Computed values

tetragonal ordered PbZr0.5Ti0.5O3 (space group P4mm) was studied in PBEsol (remark: doubtful), where its mean electron mass equals 0.82 electron masses.

Within PBEsol, PbBr2 (space group P42/mnm) (+1% biaxial strain in the (001) plane) (remark: without LO-TO splitting) is found to have a top optical phonon of 147 cm⁻¹.

matlockite (PbFCl) (-0.75% biaxial strain in the (001) plane) was studied in PBE, where its theoretical band gap equals 3.45 eV. As measured, unstrained PbFCl (P4/nmm) has an optical gap of 4.59 eV (single crystal, transmission edge).

zinc blende GaAs (-1.6% biaxial strain in the (001) plane) was studied in Tersoff (force field), where its volume equals 22.1 Å³ per atom. Measurements on unstrained GaAs (F-43m) find a volume of 22.59 Å³/atom (diffraction).

Within TPSS, MoVS4 (space group P-6m2) is found to have a net moment of 0.14 μB per atom.

Within PW91, HgZn2Sn3P6 (space group P-4m2) (-2% biaxial strain in the (110) plane) is found to have an energy relative to the unstrained cell of 5.837 meV/atom and a mean in-plane stress, positive in tension of -1.959 GPa.

Within PBEsol, monoclinic ordered HfGe0.5Si0.5O4 (space group C2/m) is found to have a mean electron mass of 0.38 electron masses.

Within PBE, tetragonal ordered CdS0.5Se0.5 (space group P-4m2) is found to have a volume of 27.9 Å³ per atom.